DFT results

Formula, Symmetry, System, Theory, Remark, Electron affinity χ [eV], experiment
AlIn2N3, Cmc2_1, "(100) facet, 10.2 Å film", HSE06@PBE, -, 4.1, -
GaTlSSe, -, "Tl_Ga^{0} in a sheet, 36-atom cell", HSE06@PBE, -, 4.7, -
Ba2OS, R-3m, "(11-20) facet, 8.3 Å film", HSEsol, -, 1.4, -
SiO2, Cc, "(010) facet, 13.1 Å film", PBE+D3, -, 5.0, "SiO2 (amorphous): electron affinity 0.9 eV (300 K, approximate)"
gamma-InSe, -, "2D form, 3 layers", PBE+D3(BJ), -, 4.7, "InSe (layered, R3m): electron affinity 4.45 eV (few layers)"
ScSbSe2Te, R3m, "2D form, 1 layer", PBE+D3(BJ), doubtful, 4.0, -
PbSe, Cmcm, "2D form, 1 layer", DFT (PBEsol), -, 3.2, PbSe (Fm-3m): electron affinity 4.2 eV
Mg3SSeTe, P3m1, "(11-20) facet, 4.2 Å film", DFT (PBEsol), -, 3.2, -